DFT results

| Crystal | Symmetry | expt. | Theory | Result |
|---|---|---|---|---|
| Ca3Pd2Ge7 | Cmmm, orthorhombic | - | r²SCAN | width of the hyperbolic frequency range 0.00 eV; mean interband ε″ (800–2500 nm) 39 |
| copper (Cu) | P6/mmm, hexagonal | Cu (Fm-3m): volume = 11.81 Å³/atom (diffraction) | r²SCAN | mean atomic volume 11.6 A^3/atom |
| Ba2PdAuIn4 | Amm2, orthorhombic | - | r²SCAN | plasma energy ħω_p 3.80 eV; square root of the mean-square Fermi velocity 5.46 ×10⁵ m/s; ρ_0λ product 19.9 ×10⁻¹⁶ Ω m²; lowest free-carrier plasma energy 3.32 eV; largest principal value of ω_p 4.03 eV; product of resistivity and electron mean free path along the most favourable axis 17.6 ×10⁻¹⁶ Ω m² |
| Ba3Ag4Ga4 | Immm, orthorhombic | - | r²SCAN | free-carrier plasma energy without interband screening 3.66 eV; lowest principal unscreened plasma frequency 2.72 eV; lowest plasmon energy 9.66 eV; −ε_1/ε_2 at 633 nm 1.2; solar absorptivity of the opaque material 31 %; daylight transmission at 10 nm thickness 43 % |
| orthorhombic perovskite MgTiO3 | Pnma | MgTiO3 (R-3): Debye temperature = 687 K (from elastic constants, from the density and sound velocities measured by Liebermann); MgTiO3 (ilmenite structure, R-3): longitudinal speed of sound = 8.38 km/s (polycrystal), transverse speed of sound = 4.49 km/s (polycrystal) | r²SCAN | Pugh's ratio B/G 1.71; speed of longitudinal sound waves 9.38 km/s; transverse acoustic velocity 5.38 km/s; mean sound velocity v_m 5.97 km/s; θ_D 830 K; theoretical minimum κ_L 2.4 W/m-K |
| BaAl2As2 | P2_1/c, monoclinic | - | r2SCAN+rVV10 | second-order elastic constant C46 7.2 GPa |
| Ra2LuPuO6 | Fm-3m, cubic | - | r²SCAN | energy offset ΔE to the next same-spin valence band 0.01 eV |
| CaNiGe | P2_1/c, monoclinic | - | r²SCAN | electron occupation of the 3d subshell per nickel atom 9.0; mean energy of the filled nickel 3d states measured from the Fermi level -2.00 eV; electron occupation of the 4s subshell per germanium atom 1.6; mean energy of the filled germanium 4s states measured from the Fermi level -8.87 eV; electron occupation of the 4p subshell per germanium atom 3.6; mean energy of the filled germanium 4p states measured from the Fermi level -2.84 eV |
| La2Ni4SnGe3 | P-4m2 | - | r²SCAN | La 5d partial density of states at the Fermi level per eV per La atom 0.72; La 4f partial density of states at the Fermi level per eV per La atom 0.088; Ni 3d partial density of states at the Fermi level per eV per Ni atom 0.69; Sn 5s partial density of states at the Fermi level per eV per Sn atom 0.051; Sn 5p partial density of states at the Fermi level per eV per Sn atom 0.29; Ge 4s partial density of states at the Fermi level per eV per Ge atom 0.039 |
| Mg5In2Sn | I4/mmm | - | r²SCAN | electron occupation of the 5s subshell per indium atom 1.4; mean energy of the filled indium 5s states measured from the Fermi level -5.55 eV; electron occupation of the 5p subshell per indium atom 2.9; mean energy of the filled indium 5p states measured from the Fermi level -3.11 eV; electron occupation of the 5s subshell per tin atom 1.8; mean energy of the filled tin 5s states measured from the Fermi level -7.59 eV |
| TiVS2 | Pmma, orthorhombic | - | r²SCAN | electron occupation of the 3d subshell per titanium atom 2.9; mean energy of the filled titanium 3d states measured from the Fermi level -2.40 eV; electron occupation of the 3d subshell per vanadium atom 3.9; mean energy of the filled vanadium 3d states measured from the Fermi level -2.12 eV; electron occupation of the 3p subshell per sulfur atom 4.8; mean energy of the filled sulfur 3p states measured from the Fermi level -5.26 eV |
| Zr4CoNiAs2 | Pm, monoclinic | - | r²SCAN | mean atomic volume 17.7 A^3/atom |
| ZnGa2Se3S | P1, triclinic | - | r²SCAN | effective mass of holes at an angle of 11° to [011] 0.53 m0; effective mass of holes at an angle of 10° to [110] 0.67 m0; effective mass of holes at an angle of 15° to [101] 2.6 m0 |
| La6Sb3AsSe2 | C2/m, monoclinic | - | r2SCAN+rVV10 | mean atomic volume 31.6 A^3/atom |
| Sr2Pd4Ga3Bi | P-4m2 | - | r²SCAN | reflectivity at 450 nm 51 %; reflectivity at 550 nm 66 %; reflectivity at 633 nm 74 %; reflectivity at 650 nm 74 % |
| Ca6ZnGa3 | P21/m | - | r²SCAN | heat of formation -0.34 eV per atom |
| ordered K0.5Na0.5C | Pnma, orthorhombic | - | r²SCAN | average QTAIM atomic volume of K 21.5 Å3; average QTAIM atomic volume of Na 9.7 Å3; average QTAIM atomic volume of C 22.6 Å3 |
| Sr4CaYCu4Co2O14 | C2/m, monoclinic | - | r2SCAN+U | electron occupation of the 4d subshell per yttrium atom 1.2; mean energy of the filled yttrium 4d states measured from the Fermi level -3.17 eV; electron occupation of the 3d subshell per copper atom 9.2; mean energy of the filled copper 3d states measured from the Fermi level -3.76 eV; electron occupation of the 3d subshell per cobalt atom 6.9; mean energy of the filled cobalt 3d states measured from the Fermi level -4.42 eV |
| Ca2EuRuO6 | Pc, monoclinic | - | HSE | calculated direct gap E_g^dir 2.50 eV |
| CaLa2Te3 | Immm, orthorhombic | - | r2SCAN+rVV10 | average QTAIM atomic volume of Ca 14.8 Å3; average QTAIM atomic volume of La 24.8 Å3; average QTAIM atomic volume of Te 44.6 Å3 |
| Mg2As2O5 | P-1, triclinic | - | r²SCAN | hole effective mass at 9° from the c axis 2.1 m0; effective mass of holes at an angle of 21° to [1−10] 3.9 m0; effective mass of holes at an angle of 12° to [110] 9.9 m0 |
| LaY3B24 | P4/mmm, tetragonal | - | r²SCAN | second-order elastic constant C11 487 GPa; second-order elastic constant C12 26.1 GPa; second-order elastic constant C13 25.2 GPa; second-order elastic constant C33 480 GPa; second-order elastic constant C44 47.9 GPa; second-order elastic constant C66 56.1 GPa |
| Ni3Pt2 | Pm, monoclinic | - | r²SCAN | mean atomic volume 12.8 A^3/atom |
| Ba8RhAgAu2 | P2/m, monoclinic | - | r²SCAN | electron occupation of the 5d subshell per gold atom 9.8; mean energy of the filled gold 5d states measured from the Fermi level -4.87 eV |